According to HSE12, a Sn-for-Zn substitution in kesterite Cu2ZnGeS4 (space group I-4) (site fraction 1/5) has a theoretical widest gap near the Fermi level of 1.622 eV and a theoretical gap between filled and empty levels of 1.622 eV. As measured, undoped Cu2ZnGeS4 (I-4) has a band gap of 2.11 eV (10 K, optical transmission). At the HSE level, neutral Li at an interstitial site in Cu4TiTe4 (space group I-42m) (simulation box of 36 atoms) shows a theoretical widest gap near the Fermi level of 1.474 eV and a theoretical gap between filled and empty levels of 0.000 eV.